First-principles data

Compound  Symmetry  System  Functional  Remark  Result  observed
rock-salt ScN  Fm-3m  +1.5% biaxial strain in the (110) plane  GGA-PBEsol  -  volume 11.4 Å³/atom  unstrained ScN (Fm-3m): volume 11.39 Å³/atom (diffraction)
W3TaSe8  Pmm2  (010) biaxial strain, ε = -0.8%  r2SCAN+D3(BJ)  doubtful: the average over energy may be far from the value at the Fermi level itself, and can even change the other way  density of states within about 0.4 eV of the Fermi level 0.259 states/eV per atom  -
AgIn2Sb  Amm2  -  PET-MAD-S 1.6 (machine-learned potential)  -  volume 28.4 Å³/atom  -
Sn2Rh3Ba  P6/mmm  (11-20) biaxial strain, ε = -1%  r2SCAN meta-GGA  doubtful  energy relative to the unstrained cell 3.151 meV/atom  -
ReUB3  P6_3/mmc  (0001) biaxial strain, ε = +2.4%  SevenNet-l3i5 (machine-learned potential)  -  lowest optical phonon at the zone centre (negative if imaginary) 93.23 cm⁻¹  -
Si5CSn4  R3m  -  DFT-LDA  doubtful: it includes the strain energy of another functional's geometry  formation energy 0.39 eV/atom  -
Sn2Si6C7Ge  R3m  -  r2SCAN meta-GGA  -  volume 12.8 Å³/atom  -
Cr4Mn3Ru  Pmmm  -  GGA-PBEsol  -  density of states within about 0.2 eV of the Fermi level 1.590 states/eV per atom  -